First-principles data

hexagonal yttrium disilicide
functional: DFT-r2SCAN
lattice parameter a: 4.079 Å
lattice constant c: 3.982 Å
calculated density: 4.198 g cm⁻³
average distance from each atom to its closest neighbor: 2.598 Å
experiment: a = 3.83, c = 4.14 Å (diffraction), density = 4.265 g/cm³ (hexagonal, X-ray)

gold indium antimonide Au$_3$InSb$_2$ (Cmcm, no. 63), ε_[100] = +1%, uniaxial
functional: N12
reflectance at 589 nm: 78.16 %
index of refraction n for 589 nm light: 1.757
extinction coefficient κ (λ = 589 nm): 4.958
index of refraction n for 193 nm light: 0.893
extinction coefficient κ (λ = 193 nm): 1.837

Au$_2$CdPbS$_3$Te (Cm, no. 8), constrained to the Ag$_2$CdPbS$_3$Te lattice
functional: DFT-PBEsol
remark: doubtful: a control may not isolate what it is meant to, or may not be quite as described
D(E) averaged from about 0.2 eV below to about 0.2 eV above E$_F$: 0.392 states/eV per atom
Voigt–Reuss–Hill shear modulus: 5.95 GPa
VRH-averaged elastic modulus E: 16.67 GPa

Pb2Cd2SnSe5 (P-1), at 2 GPa
functional: PET-MAD-S 1.6 (machine-learned potential)
average volume per atom: 25.5 Å3/atom